First-principles data

crystal; space group; system; theory; remark; result; measured
C15 ZrV2; -; -; r2SCAN meta-GGA; -; mean atomic volume 16 Å³ per atom; volume 17.01 Å³/atom (diffraction)
quartz (SiO2); P3_121, no. 152; -2.4% biaxial strain in the (0001) plane; DFT (PBEsol); without LO-TO splitting; highest optical phonon frequency at Γ 1135 cm^-1; unstrained SiO2 (P3221): highest zone-centre phonon 1157 cm⁻¹ (1.5 K, infrared reflectivity fit)
TaVCSi; R3m, no. 160; -; LDA (VWN); -; "mean density of states in a window of roughly ±0.2 eV centred on EF 0.904 states/eV per atom; mean carrier speed at the Fermi energy 3.481 10⁵ m/s"; -
Ga4TeSeS2; P3m1, no. 156; -3.6% biaxial strain in the (0001) plane; PET-OMAD-S+D3(BJ) (machine-learned potential); -; frequency of the lowest Γ-point optical mode (negative values denote imaginary frequencies) 26.23 cm^-1; -
ZrSe2; P42/nmc; -; DFT (PBE); -; formation enthalpy -1.1 eV atom⁻¹; -
CdZnS2; P63mc; -2% biaxial strain in the (10-10) plane; GLLB-SC; -; hole conductivity effective mass (directional harmonic mean) 0.517 m0; -
NiCuAl; F-43m, no. 216; -; PET-OMat-S (machine-learned potential); -; formation enthalpy -0.1 eV atom⁻¹; -
S; P3_121, no. 152; +2.4% biaxial strain in the (11-20) plane; PBE+D3(BJ); -; out-of-plane strain normal to (11-20) -2.715 %; -
rutile GeO2; P42/mnm; +0.5% biaxial strain in the (001) plane; HSE06@PBE; -; calculated minimum direct energy gap 2.919 eV; unstrained GeO2 (rutile, P42/mnm): band gap 4.68 eV (10 K, optical absorption)
Ga3Al3As5P; P3m1, no. 156; -; DFT (PBE); -; average electron effective mass 0.09 m0; -
MgLiBi; F-43m, no. 216; -; r²SCAN+D3(BJ); -; formation enthalpy -0.3 eV atom⁻¹; -
ZrMoN2; P-3m1, no. 164; -; revTPSS; doubtful; mean density of states in a window of roughly ±0.2 eV centred on EF 0.306 states/eV per atom; -
ZrCl3; P-31m, no. 162; -; PBE+D3(BJ); -; mean atomic volume 24 Å³ per atom; ZrCl3 (C2/m): volume 40.84 Å³/atom (diffraction)
GaAlN2; R-3m, no. 166; -; r2SCAN meta-GGA; -; frequency of the lowest Γ-point optical mode (negative values denote imaginary frequencies) 132.6 cm^-1; -
tetragonal HfO2; -; +1% uniaxial strain along [001]; DFT (PBE); -; "lattice parameter a 3.586 Å; lattice parameter c 5.281 Å; mass density 10.30 g/cm³; mean distance to the closest neighbouring atom 2.060 Å; smallest first-neighbour distance of oxygen 2.060 Å; longest O bond length in the first coordination shell 2.060 Å"; unstrained HfO2 (tetragonal, P42/nmc): density 10010 kg/m³, or 10.01 g/cm³
NaYZr2O6; Amm2, no. 38; started as Amm2; DFT (PBE); -; calculated bandgap 3.4 eV; -
MoRu2Ir2Al4; P3m1, no. 156; +1.5% uniaxial strain along [0001]; r2SCAN meta-GGA; -; mean atomic volume 17 Å³ per atom; -
RbAsF6; R-3, no. 148; -1.6% uniaxial strain along [0001]; HSE06@PBE; -; calculated minimum direct energy gap 7.671 eV; -
La2ZnVO6; P4/mmm; -; DFT (PBEsol); -; "mean density of states in a window of roughly ±0.2 eV centred on EF 0.304 states/eV per atom; spin polarization P close to the Fermi level 75.64 %; max. atomic spin moment ms 0.729 μB"; -
zinc-blende InBi; -; -2.4% biaxial strain in the (110) plane; DFT (PBE); -; "strain energy per atom 7.177 meV/atom; average in-plane stress (tensile positive) -1.252 GPa"; -
RuCoNi2Si8; Cm, no. 8; -; SevenNet-0 (machine-learned potential); -; mean atomic volume 14 Å³ per atom; -
Nb3ReS8; R3m, no. 160; -; GFN1-xTB (tight binding); -; elastic modulus C44 11.07 GPa; -
ReSSe; R3m, no. 160; -; optB88-vdW; -; bulk modulus 42 GPa; -
KLiS2; P6_3/mmc, no. 194; -; MACE-MPA-0+D3(BJ) (machine-learned potential); -; frequency of the lowest Γ-point optical mode (negative values denote imaginary frequencies) 26.79 cm^-1; -